Simulation summary

DFT-PBEsol run on Fe4Zn3GaAl4 (space group Imm2) finished: atomic volume = 12.4 A^3/atom
hybrid DFT (HSE06) run on GaNbO4 (space group F-43m) finished: atomic volume = 24.8 A^3/atom; vs measured: GaNbO4 (C2): volume 12.59 Å³/atom (diffraction)
DFT-PBEsol run on V4Co4Si3Ge (space group P-43m) finished: atomic volume = 13.0 A^3/atom
DFT (r2SCAN) run on NaLaIn2Cl6 (space group R3) finished: atomic volume = 31.8 A^3/atom
BEEF-vdW run on SrMgPdZn (space group R3m) finished: atomic volume = 25.3 A^3/atom
HISS run on Ni2PbO4 (space group Fd-3m) finished: atomic volume = 11.5 A^3/atom
rSCAN run on NaGaAs (space group C2/m), external pressure of 6 GPa finished: atomic volume = 20.5 A^3/atom
DFT (r2SCAN) run on Cd3Sc3P3SeS2 (space group Cm) finished: atomic volume = 26.1 A^3/atom
hybrid DFT (HSE06) run on YScIrZn (space group F-43m) finished: atomic volume = 19.2 A^3/atom
vdW-DF2 run on CaZn2WO6 (space group R3) finished: atomic volume = 12.9 A^3/atom
PET-OMat-S (machine-learned potential) run on LiNbO2 (space group P63/mmc) finished: atomic volume = 9.9 A^3/atom; vs measured: volume 9.66 Å³/atom (diffraction)
DFT (r2SCAN) run on HfTi2GeO8 (space group Cmm2) finished: atomic volume = 10.7 A^3/atom
DFT (LDA) run on α-Ti (space group P63/mmc), +2% uniaxial strain along [0001] finished: atomic volume = 16.2 A^3/atom; vs measured: unstrained Ti (P63/mmc): volume 17.66 Å³/atom (diffraction)
DFT (LDA) run on Hf4AlPb (space group I422) finished: atomic volume = 20.4 A^3/atom
PET-MAD-S 1.6 (machine-learned potential) run on VWGe4 (space group C2/m) finished: atomic volume = 14.7 A^3/atom
DFT (r2SCAN) run on Ag2ZnCl4 (space group I-4) finished: atomic volume = 25.6 A^3/atom